Computed values

Task: estimate the r2SCAN result for monoclinic PaMg₅N₅ [C2/m, #12].
Answer: atomic volume 12.9 Å³/atom

Task: estimate the r2SCAN result for orthorhombic Y₅AsS₄ [Immm, #71].
Answer: atomic volume 21.8 Å³/atom

Task: estimate the r2SCAN+U result for Rb3CuNi2F9 [C2/m].
Answer: atomic volume 13.7 Å³/atom

Task: estimate the r2SCAN+U result for orthorhombic LaCr₂CmO₆ [Pmc2₁, #26].
Answer: atomic volume 11.7 Å³/atom

Q: What does r2SCAN+rVV10 give for trigonal TiCr₂LiSe₆ [P3̄m1, #164]?
A: The atomic volume is 20.0 Å³/atom.

Q: What does r2SCAN give for Pb2CdUO8 [Cmmm]?
A: The atomic volume is 14.4 Å³/atom.

Q: What does r2SCAN give for rhombohedral Al₂Cu₇Ca₃ [R3̄m, #166]?
A: The atomic volume is 16.5 Å³/atom.

Q: What does r2SCAN give for K2LiPaO4 [P2/m]?
A: The atomic volume is 15.4 Å³/atom.

Q: What does r2SCAN give for tetragonal ZnVHf₂ [P4/mmm, #123]?
A: The atomic volume is 18.3 Å³/atom.

Task: estimate the r2SCAN result for tetragonal Ag₂CuPd₅ [I4/mmm, #139].
Answer: atomic volume 15.2 Å³/atom

Task: estimate the r2SCAN result for monoclinic PbCs₂F₈ [C2/m, #12].
Answer: atomic volume 28.5 Å³/atom

Task: estimate the r2SCAN result for rhombohedral CuLiF₂ [R3̄m, #166].
Answer: atomic volume 10.4 Å³/atom

Task: estimate the r2SCAN+rVV10 result for hexagonal Y₅Sb₃ [P6₃/mcm, #193].
Answer: atomic volume 27.3 Å³/atom

Task: estimate the r2SCAN+rVV10 result for La2Ni2I [P-6m2].
Answer: atomic volume 25.6 Å³/atom

Task: estimate the r2SCAN result for LaAg4Zn [F-43m].
Answer: atomic volume 20.4 Å³/atom

Q: What does r2SCAN+rVV10 give for monoclinic AgKSe₂ [C2/c, #15]?
A: The atomic volume is 26.5 Å³/atom.

Q: What does r2SCAN give for rhombohedral CaBa₂SbO₆ [R3̄, #148]?
A: The atomic volume is 15.3 Å³/atom.

Q: What does r2SCAN give for tetragonal Ir₄SrB₄ [P4₂/n, #86]?
A: The atomic volume is 13.0 Å³/atom.

Task: estimate the r2SCAN result for hexagonal La₅Ge₃Se [P6₃/mcm, #193].
Answer: atomic volume 29.1 Å³/atom

Task: estimate the r2SCAN result for rhombohedral Cu₃Pt₄ [R3, #146].
Answer: atomic volume 13.8 Å³/atom

As measured, VK4P2S9 (Pna21) has a volume of 26.17 Å³/atom (180 K, diffraction).
Q: What does r2SCAN+rVV10 give for orthorhombic VK₄P₂S₉ [Pna2₁, #33]?
A: The atomic volume is 25.7 Å³/atom.

Task: estimate the r2SCAN+U result for cubic Cu₃LaLi₄F₁₂ [Im3̄, #204].
Answer: atomic volume 10.2 Å³/atom

Q: What does r2SCAN+rVV10 give for orthorhombic Y₄CBiSb [Cmcm, #63]?
A: The atomic volume is 25.9 Å³/atom.

As measured, CsCuBr3 (C2221) has a volume of 30.98 Å³/atom (diffraction).
Task: estimate the r2SCAN+rVV10 result for CsCuBr3 [C2221].
Answer: atomic volume 29.8 Å³/atom